Calculated properties

Calculations on Pb₃ZrTi₂O₉ in P4mm, #99 (+2% uniaxial strain along [110]) with PBE yield a direction-averaged hole mass mh (harmonic mean) of 0.599 m_0, an energy relative to the unstrained structure of 2.298 meV per atom and a σ_uniaxial (tensile > 0) of 2.322 GPa.
With vdW-DF-C09, we obtain for cubic potassium niobate (remark: doubtful) a direction-averaged hole mass mh (harmonic mean) of 1.422 m_0.
Calculations on Sc3In2N5 in R-3m with PBEsol yield a direction-averaged hole mass mh (harmonic mean) of 0.399 m_0.
With PBE, we obtain for SiO2 in Cc (+3% uniaxial strain along [010], other dimensions held) (remark: doubtful) a direction-averaged hole mass mh (harmonic mean) of 2.132 m_0.
With PBEsol, we obtain for vanadyl phosphate in C2/m, #12 (+4.5% shear strain between [010] and [100]) a direction-averaged hole mass mh (harmonic mean) of 2.447 m_0, an energy relative to the unstrained structure of 0.782 meV per atom and a σ_shear of 0.470 GPa.
With mBJ, we obtain for GeHfO₄ in Cmmm, #65 a direction-averaged hole mass mh (harmonic mean) of 2.071 m_0.
With PBEsol, we obtain for Y₂PF₃ in Cmmm, #65 (remark: doubtful) a direction-averaged hole mass mh (harmonic mean) of 2.077 m_0.
With PW91, we obtain for AlBN₂ in P-6m2, #187 (at 6 GPa) a direction-averaged hole mass mh (harmonic mean) of 1.748 m_0.
Experimentally, CsPbBr3 (Pnma) has a hole mass of 0.24 m_e (single crystal, angle-resolved photoelectron spectroscopy). With PW91, we obtain for cubic cesium lead bromide in Pm-3m, #221 a direction-averaged hole mass mh (harmonic mean) of 0.172 m_0.
Calculations on CsAu₃O₂ in P-3m1, #164 with PBEsol+U (remark: doubtful: it relaxed to a cell whose proportions differ from the given one's by over 8%) yield a direction-averaged hole mass mh (harmonic mean) of 0.486 m_0, a VRH shear modulus G of 7.06 GPa, an aggregate Young's modulus Y (VRH) of 18.61 GPa, an elastic stiffness coefficient c11 of 42.06 GPa and an elastic stiffness coefficient c12 of 22.63 GPa.
With PBEsol, we obtain for Ge₃Sn₃N₈ in P-6, #174 (remark: doubtful) a direction-averaged hole mass mh (harmonic mean) of 1.759 m_0.
With PBE, we obtain for a two-dimensional structure of SrBi₂O₄ (+0.75% biaxial strain in its plane) a direction-averaged hole mass mh (harmonic mean) of 2.761 m_0, an energy relative to the unstrained structure of 0.277 meV per atom and a mean in-plane stress (σxx + σyy)/2 (negative in compression) of 0.537 N/m.
With PBEsol, we obtain for InAl2P3 in Cm a direction-averaged hole mass mh (harmonic mean) of 0.368 m_0.
Calculations on Ba2TiSnO6 in Pmm2 (at 3 GPa) with PBE (remark: doubtful) yield a direction-averaged hole mass mh (harmonic mean) of 1.108 m_0.
With GLLB-SC, we obtain for a sheet of PbSnS2 (+1.5% biaxial strain in its plane) a direction-averaged hole mass mh (harmonic mean) of 0.590 m_0.
Calculations on In4Ga4SSe7 in Pm (+1.2% uniaxial strain along [010]) with r²SCAN+D3(BJ) yield a direction-averaged hole mass mh (harmonic mean) of 0.262 m_0, an energy relative to the unstrained structure of 0.815 meV per atom and a σ_uniaxial (tensile > 0) of 0.874 GPa.